Simulation summary

trigonal AlPAs2 [#164] by r2SCAN meta-GGA (remark: doubtful: it includes the strain energy of another functional's geometry) → E_form -0.05 eV/atom
PtCo7Ge7Si [Cm] by r²SCAN+rVV10 → atomic volume 13.0 Å^3/atom
Mo4Se3Te5 [P3m1] by rev-vdW-DF2 → E_form -0.39 eV/atom
tetragonal intermetallic TiNb3Co4 [#123], (001)-plane biaxial strain: +1% by DFT (PBE) → total magnetic moment per atom 0.77 Bohr magnetons per atom
CdZnTe2 [R3m], +2% biaxial strain in the (0001) plane by DFT (PBEsol) → electron band mass 0.06 m₀
monoclinic hafnium zirconium tin sulfide HfZrSn2S8 [#6], (001)-plane biaxial strain: -1% by PBE+D3(BJ) → d_max from S to its first coordination shell 2.650 Å, relative change in the (001) interplanar spacing 0.839 %
tetragonal lead zirconium titanium oxide Pb3ZrTi2O9 [#99], +1% uniaxial deformation along [001], cell otherwise fixed by PW91 → electron band mass 0.79 m₀
antiperovskite Co3ZnN, treated as non-magnetic by DFT (PBE) → near-Fermi-level density of states (DOS, window half-width ≈ 0.4 eV) 1.249 states/eV per atom, total energy with respect to the ferromagnetically initialised solution 39.13 meV per Co atom
Cd2HgCl6 [Immm] by DFT-LDA → electron band mass 0.31 m₀
rhombohedral SiGe [#160], (0001)-plane biaxial strain: +1.6% by PET-MAD-S 1.6 (machine-learned potential) (remark: without LO-TO splitting) → top zone-centre optical mode 445 cm^-1; vs experiment: Si0.5Ge0.5 (diamond-type random alloy, Fd-3m): highest zone-centre phonon = 490 cm⁻¹ (film, 300 K, Raman scattering)
SnSe, sheet, +1% biaxial strain in its plane by DFT (PBEsol) → nearest-neighbor distance averaged over all atoms 2.682 Å, geometric thickness (center to center of the outermost atoms) 2.698 Å, distance from tin to the closest atom in its first coordination shell 2.682 Å, d_max from Sn to its first coordination shell 3.128 Å
hexagonal chromium tungsten nitride CrWN2 [#187] by DFT (PBEsol) → atomic volume 9.1 Å^3/atom
Hf2ZrGeO8 [Cm], on the lattice of Hf2TiGeO8 by DFT-LDA → electron band mass 0.91 m₀
tetragonal barium dioxide [#139], (100) plane strained biaxially by +1.6%, remaining dimensions unchanged by DFT (PBEsol) (remark: without LO-TO splitting) → top zone-centre optical mode 908 cm^-1; vs experiment: unstrained BaO2 (I4/mmm): highest zone-centre phonon = 843 cm⁻¹ (powder, Raman)
SnGeSi [C2/m], +0.5% biaxial strain in the (001) plane by DFT-LDA → calculated E_gap 0.00 eV
Y3InO [Pm-3m] by MACE-MPA-0 (machine-learned potential) → atomic volume 22.4 Å^3/atom
trigonal HgSiN2 [#156], (11-20)-plane biaxial strain: +2.4% by DFT (PBE) → atomic volume 13.0 Å^3/atom
tetragonal cesium lead arsenide CsPb4As3 [#123], with the lattice vectors of CsHg4As3 by r2SCAN meta-GGA → near-Fermi-level density of states (DOS, window half-width ≈ 0.2 eV) 0.669 states/eV per atom
WAl [P4/mmm] by MACE-MPA-0 (machine-learned potential) → atomic volume 15.4 Å^3/atom
tetragonal BaCaHfZrO6 [#82], (100)-plane biaxial strain: +0.5% by DFT (PBEsol) → orientationally averaged effective hole mass (harmonic average) 1.264 m₀, strain energy 0.591 meV per atom, mean biaxial stress (tension positive) 1.651 GPa
rhombohedral TiSi6C7 [#160] by GFN1-xTB (tight binding) → orientationally averaged effective hole mass (harmonic average) 1.271 m₀
Na2H6SnO6, 2D sheet by DFT (PBE) → calculated direct gap Eg,dir 4.204 eV
HfMoCo4 [F-43m] by SevenNet-l3i5 (machine-learned potential) → shear modulus (VRH average) 74.00 GPa, aggregate Young's modulus Y (VRH) 200.6 GPa, C11 309.4 GPa, C12 192.3 GPa, C44 86.58 GPa, Poisson's ratio (Voigt–Reuss–Hill average) 0.355
rhombohedral gallium aluminum sulfide GaAlS3 [#155] by DFT-LDA → atomic volume 17.2 Å^3/atom
tetragonal Ga3P2Sb [#119], (110)-plane biaxial strain: -1.5% by PET-MAD-S 1.6+D3(BJ) (machine-learned potential) → atomic volume 22.1 Å^3/atom
orthorhombic AlB2P3 [#63] by rev-vdW-DF2 → atomic volume 17.9 Å^3/atom
hexagonal Ga2TeSe [#187], [11-20] axis strained uniaxially by +1% by PET-OMAD-S+D3(BJ) (machine-learned potential) → strain energy 0.559 meV per atom, uniaxial normal stress (compression negative) 0.698 GPa
Li2Ca4ZnCd [R-3m] by PET-MAD-S 1.6 (machine-learned potential) → lowest q = 0 optical phonon frequency ν_opt (minus sign if imaginary) 67.82 cm^-1
rhombohedral K3Li3PAs [#160], (0001)-plane biaxial strain: +1.6% by DFT (PBEsol) → strain energy 1.162 meV per atom, mean biaxial stress (tension positive) 0.497 GPa
B2PN, 2D sheet, uniaxially strained by +0.8% along a shortest lattice vector by DFT (PBEsol) → orientationally averaged effective hole mass (harmonic average) 0.309 m₀, strain energy 1.163 meV per atom, 2D uniaxial stress σ (positive in tension) 1.321 N/m
orthorhombic lanthanum titanium aluminum oxide La3TiAl2O9 [#65] by LAK → total magnetic moment per atom 0.07 Bohr magnetons per atom
monoclinic Zn4S3Te [#8], (001)-plane biaxial strain: -3% by DFT (PBE) → atomic volume 21.7 Å^3/atom